Compound & Symmetry & Method & Cell volume per atom [Å3/atom] & experiment \\
\hline
hexagonal SrHgO2 & P6_3/mcm & r2SCAN meta-GGA & 18.5 & SrHgO2 (P3221): volume 20.14 Å³/atom (diffraction) \\